Simulation summary

formula	symmetry	case	theory	remark	calculated band gap [eV]	experiment
InSb (indium monoantimonide)	F-43m	constrained to the GaSb lattice	LAK	-	1.18	unstrained InSb (ZnS type, F-43m): band gap = 0.17 eV (298 K)
AlAs<sub>3</sub>Ga<sub>2</sub>	Imm2	biaxially strained by +1% in the (001) plane	HSE06@PBE	-	1.55	-
red mercury diiodide	-	biaxially strained by -1.2% in the (001) plane	PBE+D3(BJ)	-	1.08	unstrained HgI2 (P42/nmc): band gap = 2.13 eV (300 K)
3R-molybdenum(IV) selenide	-	-	PBE0@PBE	-	1.94	MoSe2 (3-layer polytype, R3m): optical gap = 1.51 eV (nanostructure, 2 layers, photoluminescence)
GeO<sub>3</sub>Ti	Pm-3m	-	GW (G0W0@PBE)	-	3.23	-
LiO<sub>2</sub>Ti	R-3m	-	PW91	-	0.00	-
YTaO<sub>4</sub> (yttrium orthotantalate)	P-4m2	-	PBE0	-	4.70	YTaO4 (phase not stated): optical gap = 5.0 eV (luminescence excitation spectrum)
AlLa<sub>2</sub>MnO<sub>6</sub>	P4/mmm	at 10 gigapascals	PBE	-	0.00	-
C<sub>2</sub>SbV	-	ultrathin sheet	r2SCAN	-	0.63	-
Ge<sub>2</sub>S<sub>5</sub>SbSc	-	ultrathin sheet, +2% uniaxial strain along the shortest lattice vector, other dimensions fixed	HSE06	-	1.18	-
cooperite (platinous sulfide)	-	biaxially strained by -2% in the (001) plane	PBEsol	doubtful	0.38	PtS (tetragonal, B17, P42/mmc): band gap = 0.64 eV (polycrystal, thermal gap, p-type)
ZrPtS4	P2/m	-1.2% uniaxial strain along [010]	PBE+D3(BJ)	-	0.62	-
alpha-sodium aluminum dioxide	-	-	PBE0@PBE	-	7.17	-
wurtzite zinc monoxide	-	+1.5% [11-20] uniaxial strain	GW (G0W0@PBE)	-	1.95	unstrained ZnO (P63mc): band gap = 3.37 eV (powder, 10 K, photoluminescence)
PbGe	F-43m	-	PBE+SOC	-	0.00	-
ordered In<sub>0.5</sub>Ga<sub>0.5</sub>N	P3m1	+2.4% [0001] uniaxial strain	HSE06@PBE	-	1.16	In0.5Ga0.5N (alloy, wurtzite, P63mc): band gap = 1.75 eV (film, 295 K, optical absorption)
CrB-type SiYb	-	-	optB88-vdW	4f levels left out	0.00	-
CsCl-type RbBr	Pm-3m	+0.75% uniaxial strain along [110]	r2SCANh	-	5.60	unstrained RbBr (rocksalt, Fm-3m): band gap = 7.4 eV
In2GaAl3N6	Cm	-	PBE0@PBE	-	3.35	-
ordered PbS<sub>0.8</sub>Se<sub>0.2</sub>	C2/m	-	r2SCAN	-	0.75	-
3R-tungsten(IV) sulfide	R3m	biaxially strained by -2.25% in the (0001) plane, cell otherwise fixed	GW (G0W0@PBE)	-	1.29	unstrained WS2 (3R, R3m): optical gap = 2.07 eV
tetragonal YOCl	P4/nmm	+4.5% biaxial strain in the (110) plane, other dimensions held	rVV10	-	4.66	-
CuBr2	C2/m	+0.8% biaxial strain in the (001) plane	GFN1-xTB (tight binding)	doubtful: it relaxed to a cell whose proportions differ from the given one's by over 8%	0.00	-
AuIn	P3m1	-	LDA	-	0.00	AuIn (phase not stated): band gap = 0 eV (a metal, no gap)